| crystal | space group | expt. | method | volume per atom [Å^3/atom] |
|---|---|---|---|---|
| Sc2Cd2InGaC4 | I-42m | - | PBE | 16.6 |
| TaNb2C3 | Immm | - | SevenNet-0 (machine-learned potential) | 11.4 |
| Ta2Se | P4/nmm | volume = 18.67 Å³/atom (diffraction) | PBEsol | 18.5 |
| KGaF4 | I-4m2 | KGaF4 (Pnma): volume = 14.56 Å³/atom (diffraction) | PBEsol | 15.9 |